Calculated properties

At the PET-OMat-S+D3(BJ) (machine-learned potential) level, rhombohedral ordered Cd0.75Zn0.25S0.75Se0.25 (R3m) (+1.6% (10-10) biaxial strain) (remark: without LO-TO splitting) shows a highest zone-center phonon frequency of 282 cm-1.
At the DFT-r2SCAN level, monoclinic YSc3Al2N6 (C2) (+1% (001) biaxial strain) shows a mean electron effective mass of 0.35 m_e.
According to PET-OMat-S (machine-learned potential), tetragonal ordered Hf0.5Zr0.25Ti0.25O2 (P-42m) (+1.5% (001) biaxial strain) has a lowest optical phonon at the zone centre (negative if imaginary) of 92.76 cm⁻¹.
At the DFT-PBE level, Ca2NiWO6 (Fm-3m) (remark: doubtful) shows a mean electron effective mass of 0.70 m_e.
At the revPBE level, tetragonal TlAlAs2 (P4/mmm) (at 1.5 GPa) shows a lowest optical phonon at the zone centre (negative if imaginary) of 22.26 cm⁻¹.
At the optB86b-vdW level, rhombohedral NbV2MoO6 (R3) (remark: doubtful) shows a density of states within about 0.2 eV of the Fermi level of 0.574 states/eV per atom, a spin polarisation near the Fermi level of -18.55 % and a largest spin moment on one atom of 1.295 μB.
According to DFT-PBE, orthorhombic Ag3Cu2NiSn2 (Pmm2) (-1.5% (010) biaxial strain) has a density of states within about 0.2 eV of the Fermi level of 0.348 states/eV per atom.
According to MACE-MPA-0 (machine-learned potential), monoclinic NiCuIn2 (P2/m) has a volume of 18 Å³/atom.
At the DFT-PBE level, HfC (P63/mmc) (on the lattice of HfN) shows a density of states within about 0.2 eV of the Fermi level of 0.229 states/eV per atom.
At the DFT-PBE level, rhombohedral Ti3HfCP3 (R3m) (uniaxially strained by -4.5% along [0001]) shows a mean transverse strain of 1.540 %.
In the lab, FeTi (Pm-3m) shows a volume of 13.18 Å³/atom (diffraction). At the DFT-PBEsol level, FeTi (Pm-3m) shows a volume of 12 Å³/atom.
Measurements on unstrained TiO2 (anatase, I41/amd) find a hole mass of 0.8 m_e. According to GFN1-xTB (tight binding), TiO2(B) (C2/m) (-1.5% uniaxial strain along [010]) has a hole mass (harmonic mean over directions) of 2.803 m_e, an energy relative to the unstrained cell of 1.371 meV/atom and a uniaxial stress, positive in tension of -2.768 GPa.
At the PBEsol0 level, tetragonal ordered Hf0.25Zr0.75O2 (P-4m2) (+1.6% (001) biaxial strain) shows a calculated smallest direct gap of 6.284 eV.
At the DFT-r2SCAN level, rock-salt SnAs (Fm-3m) shows a density of states within about 0.2 eV of the Fermi level of 0.303 states/eV per atom and a mean Fermi velocity of 15.30 10⁵ m/s.
According to DFT-PBE, MoReS2Te2 (Imm2) (-1% biaxial strain in the (010) plane) has a density of states within about 0.4 eV of the Fermi level of 0.384 states/eV per atom.
According to DFT-PBE, orthorhombic BiSbSeTe2 (Imm2) (uniaxially strained by +2.25% along [100]) has a volume of 31 Å³/atom.
According to PET-OMAD-S (machine-learned potential), rhombohedral ScAlBi2 (R-3m) has a lowest optical phonon at the zone centre (negative if imaginary) of 73.90 cm⁻¹.
According to DFT-r2SCAN, orthorhombic MoB4 (molybdenum tetraboride) (Immm) (-1% (001) biaxial strain) has a density of states within about 0.2 eV of the Fermi level of 0.070 states/eV per atom.
At the HSE06@PBE level, cubic rubidium hexabromotellurate shows a calculated smallest direct gap of 2.934 eV.
At the DFT-PBE level, orthorhombic AuTe2I (Pmma) (under biaxial strain of +2.4% in the (001) plane, other dimensions fixed) shows a calculated band gap of 0.0 eV.
According to MACE-MPA-0 (machine-learned potential), monoclinic Be5CoO6 (Cm) (remark: not the ground state) has a bulk modulus of 165 GPa.
At the DFT (LDA) level, trigonal SnNb2S6 (P-3m1) shows a density of states within about 0.2 eV of the Fermi level of 0.468 states/eV per atom.
According to DFT-PBE, hexagonal lanthanum oxysulfide (+0.75% (0001) biaxial strain) (remark: doubtful) has a static dielectric constant of 18.
According to PBE+D3, orthorhombic ordered Sn0.5Si0.5O2 (Cmmm) (+1% (001) biaxial strain) (remark: without LO-TO splitting) has a highest zone-center phonon frequency of 784 cm-1.